Calculated properties

- 6H-carborundum (#186), +1.6% biaxial strain in the (0001) plane, other dimensions held: GFN1-xTB (tight binding) computed bandgap 2.3 eV; vs lab value: unstrained SiC (6H, P63mc): band gap 2.9 eV (300 K, indirect)
- zinc-blende boron monophosphide: PBE0@PBE computed bandgap 2.6 eV; vs lab value: band gap 2.02 eV
- ditungsten nitride (#162), on the lattice of Ta2N: DFT-PBE computed bandgap 0.0 eV
- ScTaO4 (P21): mBJ computed bandgap 4.4 eV
- ZnSiPSb (#160), on the lattice of ZnSiPBi: PBEsol+D3(BJ) computed bandgap 0.0 eV
- ordered PbZr₀.₅Ti₀.₅O₃ (#225): revPBE computed bandgap 2.4 eV
- ordered Hf₀.₅Ti₀.₅S₂ (#119): HSEsol computed bandgap 0.4 eV
- Ge₅HfN₈ (#6): r2SCAN0 computed bandgap 3.9 eV
- YLuSe₂F₂ (#166), -0.8% biaxial strain in the (0001) plane: DFT-PBE computed bandgap 1.7 eV
- Ge₂Bi₂Te₅ (#160): rev-vdW-DF2 computed bandgap 0.2 eV
- ordered In₀.₅GaAl₀.₅O₃ (#146): HSE06@PBE computed bandgap 4.0 eV
- ordered Ge₀.₅Si₀.₅C (#156), P3m1 order with 38% unlike pairs: HSE06@PBE computed bandgap 3.0 eV
- ordered GaSb₀.₈As₀.₂ (#160): PBE+D3(BJ) computed bandgap 0.0 eV; vs lab value: GaSb0.8As0.2 (alloy, F-43m): band gap 0.68 eV (polycrystal, 300 K, optical)
- AuCu3-type YSn3 (Pm-3m), on the lattice of YPb3: LDA (VWN) computed bandgap 0.0 eV
- AgBSn (P63/mmc): DFT-PBEsol computed bandgap 0.0 eV
- Ga₃PAs₂ (#119): r2SCAN0 computed bandgap 2.3 eV
- Mg₆ZnO₇ (#166): r2SCAN+D3(BJ)-ATM computed bandgap 4.0 eV
- beta-gallium mononitride, +1.5% uniaxial strain along [001]: GW (G₀W₀@PBE) computed bandgap 2.3 eV; vs lab value: unstrained GaN (cubic, F-43m): band gap 3.3 eV
- PdNi2In3 (R3m), at 4 GPa: DFT-r2SCAN computed bandgap 0.0 eV
- Ta₂NbAsO₁₀ (#38), +1.5% biaxial strain in the (001) plane: HSE06@PBE computed bandgap 4.7 eV
- In₂Bi (#194): DFT-PBE computed bandgap 0.0 eV
- B2 ruthenium monosilicide, +2% biaxial strain in the (001) plane: DFT-r2SCAN computed bandgap 0.0 eV; vs lab value: unstrained RuSi (P213): band gap 0.26 eV (electrical transport)
- Ag₂ThN₂ (#147), at 6 GPa: DFT-PBEsol computed bandgap 0.6 eV
- AuLiSe (#123): DFT-r2SCAN computed bandgap 0.0 eV
- ordered In₀.₅Al₀.₅N (#122): LAK computed bandgap 2.2 eV; vs lab value: In0.5Al0.5N (alloy, wurtzite, P63mc): optical gap 2.56 eV (film, sputtered on sapphire, degenerate n-type 10^20-10^21 cm-3, Burstein-Moss shifted)
- La₂S₂Te (#139): DFT-PBE computed bandgap 1.2 eV
- thortveitite-type indium digermanate, at 15 GPa: HSE06@PBE computed bandgap 4.2 eV; vs lab value: In2Ge2O7 (C2/m) at ambient pressure: band gap 4.43 eV
- GaAl₅P₃As₃ (#156), +2% biaxial strain in the (0001) plane: DFT (LDA) computed bandgap 1.2 eV
- ordered Sn₀.₅Ge₀.₅ (#8), -1% biaxial strain in the (001) plane: DFT-PBE computed bandgap 0.0 eV
- VWO5 (I4mm), at 12 GPa: DFT-PBE computed bandgap 0.0 eV
- ordered Al₀.₇₅Ga₀.₂₅Te (#97), at 3 GPa: DFT-PBEsol computed bandgap 0.0 eV
- PbSTe, free-standing 2D crystal: DFT-HSE06 computed bandgap 0.0 eV